First-principles data

DFT (PBE) run on TaFeO4 in No. 14, -1.2% uniaxial strain along [100] finished: longest Fe bond length in the first coordination shell = 2.057 Å, mean ε_trans = 0.400 %
DFT (LDA) run on Nb3Ti5 in No. 6 finished: volume = 16.5 Å^3/atom
DFT (PBEsol) run on Mg2Cd4SeS5 in No. 156 finished: E_f = -0.88 eV/atom
RPBE run on TiZrHfN3 in No. 156 finished: E_f = -1.54 eV/atom
DFT (PBE) run on BiSbS3 in No. 156 (remark: doubtful: it includes the strain energy of another functional's geometry) finished: E_f = -0.27 eV/atom
SCAN run on LaMnSi2 in Cmcm, -3% biaxial strain in the (100) plane finished: magnetic moment = 0.49 μB/atom; vs observed: unstrained LaMnSi2 (Cmcm): saturation moment per atom 0.45 μB (powder, 4.2 K, magnetisation extrapolated to infinite field)
DFT (r2SCAN) run on anatase-type ZrO2 in No. 141 finished: m_e* = 0.66 mₑ
DFT (PBEsol) run on CoBe12 in No. 139, -0.5% biaxial strain in the (001) plane finished: volume = 7.9 Å^3/atom
GFN1-xTB (tight binding) run on rock-salt InN in Fm-3m, -1.5% biaxial strain in the (001) plane finished: frequency of the lowest Γ-point optical mode (negative values denote imaginary frequencies) = 233.2 cm⁻¹
DFT (PBE) run on GeSi2N4 in No. 6, -1% uniaxial strain along [001] finished: volume = 11.2 Å^3/atom
DFT (PBE) run on ordered SnS0.5Se0.5 in No. 25, -1.5% uniaxial strain along [001] finished: strain energy per atom = 0.749 meV atom⁻¹, uniaxial stress (tension positive) = -0.591 GPa
DFT (PBE) run on PbSiGe6 in Amm2, +1.6% uniaxial strain along [010], other dimensions held finished: strain energy per atom = 1.739 meV atom⁻¹, uniaxial stress (tension positive) = 1.512 GPa
DFT (PBE) run on ordered NiGe0.5Si0.5 in No. 25 finished: density of states N(E) averaged over approximately E_F ± 0.2 eV = 0.309 states/eV per atom, Fermi-surface average of v_F = 5.847 10⁵ m/s
DFT (PBE) run on ordered Sn0.25Si0.25Ge0.5 in No. 160, +3% biaxial strain in the (0001) plane finished: lattice strain perpendicular to the (0001) planes = -1.136 %
DFT (PBE) run on cubic CdS in No. 216, at 2 GPa (remark: doubtful) finished: static k value = 9.7; vs observed: CdS (P63mc) at ambient pressure: static permittivity 9.02 (300 K, for shear acoustic mode)
DFT (LDA) run on ordered MoS0.75Te1.25 in No. 156 finished: volume = 21.1 Å^3/atom
DFT (PBE) run on Ni4PdMn3 in No. 65 finished: magnetic moment = 1.63 μB/atom
DFT (PBEsol) run on SnTiBa2O6 in No. 225 finished: volume = 13.3 Å^3/atom
DFT (PBEsol) run on SnGe3Te4 in Cm finished: unit cell dimension a = 7.442 Å, b-axis lattice constant = 4.220 Å, length of lattice vector c = 14.12 Å, ρ_calc = 6.456 g/cc, average nearest-neighbour interatomic distance = 2.862 Å, angle β between the conventional lattice vectors a and c = 100.8 deg
HSE03 run on InBi2SbTe6, two-dimensional (2D) nanosheet (remark: doubtful) finished: E_vac − E_VBM = 5.49 eV
PBE+U run on NiTl2F5 in No. 63 finished: volume = 16.5 Å^3/atom
DFT (PBEsol) run on B2 MnNi finished: volume = 11.8 Å^3/atom; vs observed: volume 13.23 Å³/atom (diffraction)
PET-OMAD-S (machine-learned potential) run on Zr3GeSi2N8 in No. 6 finished: frequency of the lowest Γ-point optical mode (negative values denote imaginary frequencies) = 54.74 cm⁻¹
MACE-MPA-0 (machine-learned potential) run on ordered Sn0.25Si0.75O2 in No. 10, -0.8% biaxial strain in the (001) plane finished: volume = 9.0 Å^3/atom